Computed values

CdLaCa [I4mm, tetragonal] by PBEsol → K_0 30 GPa
WMoS4 [Amm2] by LDA → average volume per atom 17.3 Å³ per atom
Pb3BeS4 [R-3m, rhombohedral] by PBEsol → enthalpy of formation -0.42 eV/atom
HfSn2Se3S3 [R3] by PBEsol0 → calculated energy band gap 1.77 eV
β-Pt3Nb, -3.6% biaxial strain in the (010) plane by PBEsol → average volume per atom 14.8 Å³ per atom; vs observed: unstrained Pt3Nb (P21/m): volume = 15.35 Å³/atom (diffraction)
PtHf4Se5Te5 [P3m1, trigonal] by r2SCAN+rVV10 → ρ 7.866 g/cm³, mean nearest-neighbour (NN) spacing 2.724 Å, a 3.856 Å, c-axis length 31.84 Å, average Pt-site bond length (6 nearest neighbors) 2.604 Å
NaBrF2 [R-3m, rhombohedral] by PBEsol (remark: doubtful: the cell is unstable against strain in DFT) → C11 38.20 GPa, C12 13.98 GPa, C13 21.06 GPa, C33 71.69 GPa, C44 -5.70 GPa
FeGe2 [P4_2/mnm, tetragonal] by WC (remark: doubtful: it includes the strain energy of another functional's geometry) → energy difference ΔE with respect to the I4/mcm phase 27.57 meV per atom